First-principles data

The (010) surface of TiTaMo2 (Imm2) (8.9 Å film) was studied in DFT-PBEsol, where its γ_surf equals 2.71 J m⁻². C substituting for N in willemite-II Si3N4 (I-43d) (1 in 16) was studied in DFT-PBEsol, where its total magnetization of the cell equals 1 Bohr magnetons and its maximum site-projected spin moment equals 0.355 Bohr magnetons. In4GaAsPSb3 (Cm) was studied in PW91 (remark: doubtful: it includes the strain energy of another functional's geometry), where its excess enthalpy over a mechanical mixture of Cm In4GaAs2Sb3 and Cm In4GaP2Sb3 equals 0.799 meV/atom. Within DFT (LDA), neutral antisite S on the Mo sublattice (next to 3 S and 3 Se) in Mo2SSe3 (No. 164) (36-atom supercell, referenced to the pure elements) (remark: doubtful: it includes the strain energy of another functional's geometry) is found to have a formation energy of 5.45 eV. Within DFT-PBE, BNbO4 (No. 141) is found to have a calculated bandgap energy of 2.68 eV. Within PBE+D3(BJ), the (11-20) face of Ga2Al2C3 (No. 166) (film 6.7 angstroms in thickness) (remark: doubtful: it includes the strain energy of another functional's geometry) is found to have a γ_surf of 1.86 J m⁻². An isolated sheet of Ga2SeS (No. 164) (1 monolayer) was studied in PBE+D3(BJ), where its cleaving energy equals 0.30 J m⁻². Within DFT-r2SCAN, a sheet of MoReS4 (C2/m) (1 layer) is found to have a DOS near EF (about ±0.2 eV) of 0.484 states/eV per atom. Within rev-vdW-DF2, an isolated sheet of 3R-MoSSe (No. 160) (3L) (remark: doubtful: the gap is so narrow that the bands may be crossed or inverted) is found to have a calculated bandgap energy of 0.14 eV. Experimentally, MoSSe (Janus 1H monolayer, P3m1) has an optical gap of 1.75 eV (monolayer, 77 K, photoluminescence). Within DFT-PBE, Sc3Al2GaN6 (No. 12) is found to have a mean high-frequency relative permittivity of 8.307 and a static refractive index n(0) averaged over directions of 2.882. Within DFT-PBEsol, the (110) face of zinc-blende InP (No. 216) (film 12.5 angstroms in thickness) is found to have a calculated minimum vertical band gap of 1.080 eV. As measured, bulk InP (sphalerite, F-43m) has a band gap of 1.35 eV (at Γ). Within optB88-vdW, Ti2CN (No. 59) is found to have a DOS near EF (about ±0.4 eV) of 0.280 states/eV per atom.